According to PET-OMat-S+D3(BJ) (machine-learned potential), orthorhombic Cd2InLiS2Se2 (Fmm2) (remark: without LO-TO splitting) has a highest optical phonon frequency at Γ of 376 cm^-1.
At the SevenNet-0 (machine-learned potential) level, tetragonal FH2Tl3 (I4/mmm) (remark: without LO-TO splitting) shows a highest optical phonon frequency at Γ of 953 cm^-1.
According to HSE06, trigonal BiCdCl6K (P312) (remark: without LO-TO splitting) has a highest optical phonon frequency at Γ of 249 cm^-1.
According to r²SCAN, tetragonal lanthanum vanadate (I41/amd) (at 1.5 GPa) (remark: without LO-TO splitting) has a highest optical phonon frequency at Γ of 893 cm^-1. In the lab, LaVO4 (monazite, P21/c) at ambient pressure shows a highest zone-centre phonon of 881 cm⁻¹ (infrared).
According to PBEsol, orthorhombic Ga5Hf (Cmmm) (on the lattice of HfAl5) (remark: without LO-TO splitting) has a highest optical phonon frequency at Γ of 203 cm^-1.
At the PBEsol level, K2PdF3Br (Amm2) (remark: without LO-TO splitting) shows a highest optical phonon frequency at Γ of 513 cm^-1.
According to HSE06, hexagonal O3PdSr (P63mc) (remark: without LO-TO splitting) has a highest optical phonon frequency at Γ of 657 cm^-1.
At the r2SCAN+D3(BJ) level, monoclinic Br4C6O6Ru2 (C2/m) (at 0.5 GPa) (remark: without LO-TO splitting) shows a highest optical phonon frequency at Γ of 2179 cm^-1.
At the PBEsol level, Sc3ZrCu2 (P4/mmm) (-1.2% biaxial strain in the (001) plane) (remark: without LO-TO splitting) shows a highest optical phonon frequency at Γ of 216 cm^-1.
According to PBEsol, cubic LiNbPtZn (F-43m) (remark: without LO-TO splitting) has a highest optical phonon frequency at Γ of 417 cm^-1.
At the MACE-MPA-0 (machine-learned potential) level, BiTiO3 (R-3c) (remark: without LO-TO splitting) shows a highest optical phonon frequency at Γ of 522 cm^-1.
At the PET-OMAD-S (machine-learned potential) level, AlB2-type hafnium diboride (+1% uniaxial strain along [1-100]) (remark: without LO-TO splitting) shows a highest optical phonon frequency at Γ of 759 cm^-1.